| formula | symmetry | case | method | remark | result | measured |
|---|---|---|---|---|---|---|
| LaSnN | #129 | - | r2SCAN | - | average volume per atom 25.9 A^3/atom | - |
| Zr2TiCu | P4/mmm | - | SCAN | - | N(E) within ~0.2 eV of E_F 0.765 states/eV per atom; Fermi velocity averaged over the Fermi surface 2.990 10⁵ m/s | - |
| Nb₆C₂ON₃ | #8 | +2.4% equibiaxial strain in (001), other strain components zero | SevenNet-l3i5 (machine-learned potential) | - | lowest zone-centre optic mode frequency (negative when imaginary) 125.3 1/cm | - |
| Ti2W3CN4 | P3m1 | - | AM05 | doubtful: it includes the strain energy of another functional's geometry | enthalpy of formation -1.02 eV per atom | - |
| Tl₂ZrF₆ | #164 | - | SOGGA | without LO-TO splitting | highest optical phonon frequency at Γ 566 1/cm | - |
| AgZnScSe3 | Cm | - | PBEsol | - | enthalpy of formation -0.81 eV per atom | - |
| CB₄Cl₆O | #160 | - | r²SCAN+D3(BJ)-ATM | - | calculated E_gap 4.49 eV | - |
| Cs2KLuCl6 | Fm-3m | - | PBEsol | without LO-TO splitting | highest optical phonon frequency at Γ 290 1/cm | - |
| Ga₂Al₂BP₅ | #160 | +1.5% equibiaxial strain in (101̄0), other strain components zero | HSEsol | - | calculated E_gap 1.51 eV | - |
| Rb2LiRhBr6 | P-3m1 | - | PBEsol | - | calculated E_gap 1.37 eV | - |
| LuTiN₂ | #166 | - | r2SCAN | - | resistivity–mean free path product in the basal plane 11.09 10⁻¹⁶ Ω m²; c-axis resistivity scaling figure of merit (ρ_0λ) 9.794 10⁻¹⁶ Ω m² | - |
| ZrAs | #194 | starting prototype: NiAs | MS1 | - | average volume per atom 20.8 A^3/atom | - |
| Ti3TaNb2Mo3Al3 | Cmm2 | - | BLYP | - | average volume per atom 17.1 A^3/atom | - |
| rhombohedral perovskite KNbO₃ | - | [112̄0], [11̄00] shear strain component = +3% | r²SCAN+D3(BJ)-ATM | - | strain-induced change in total energy 2.742 meV/atom; τ 2.266 GPa | - |
| trirutile MgBi₂O₆ | - | ε_[001] = +1%, uniaxial | r2SCAN | - | a 4.826 Å; lattice parameter c 9.859 Å; crystallographic density D_x 7.785 g/cm³; mean nearest-neighbour (NN) spacing 2.090 Å; minimum first-shell coordination distance d_min of Mg 2.072 Å; d_max from Mg to its first coordination shell 2.098 Å | unstrained MgBi2O6 (P42/mnm): a = 4.826, c = 9.719 Å (powder) |
| Ba₂Mg₃Ag | #166 | - | N12 | - | N(E) within ~0.2 eV of E_F 0.948 states/eV per atom | - |
| Pb₂VO₄ | #139 | cell parameters taken from Ba₂VO₄ | rMS-RPBEl | - | maximum site-projected spin moment 1.009 μB | - |
| Al₂Ru | #123 | - | r2SCAN | - | N(E) within ~0.2 eV of E_F 0.176 states/eV per atom; G_VRH 109.5 GPa; E_Hill 271.4 GPa; Poisson's ratio (Voigt–Reuss–Hill average) 0.240; polycrystalline longitudinal sound velocity 7.181 km/s; transverse sound velocity v_t of the polycrystalline aggregate 4.202 km/s | - |
| CaMg2P2 | P-3m1 | - | PET-OMat-S (machine-learned potential) | - | average volume per atom 21.8 A^3/atom | - |
| Hf₂ZrSe₅S | #8 | - | PET-MAD-S 1.6 (machine-learned potential) | - | G_VRH 31.50 GPa; E_Hill 77.22 GPa; highest Γ-point phonon frequency of the simulation cell 346.5 1/cm; Hf₂ZrS₆–Hf₂ZrSe₆ mixing energy (Cm endmembers as reference) 1.121 meV/atom; Poisson's ratio (Voigt–Reuss–Hill average) 0.226; polycrystalline longitudinal sound velocity 3.714 km/s | - |
| Hf6Se5S | P-62m | - | PET-MAD-S 1.6 (machine-learned potential) | - | bulk modulus K 132 GPa | - |
| ordered Al₀.₇₅Ga₀.₂₅N | #215 | - | r2SCAN | - | orientation-averaged phonon thermal conductivity at 300 K 127.8 W m-1 K-1; average lattice thermal conductivity of the isotopically pure crystal at 300 K 134.2 W m-1 K-1 | - |
| MgLi₅ | #189 | - | PBEsol | - | lowest zone-centre optic mode frequency (negative when imaginary) 124.5 1/cm | - |
| AgInSO₅ | #15 | - | r2SCAN | - | calculated E_gap 2.17 eV | - |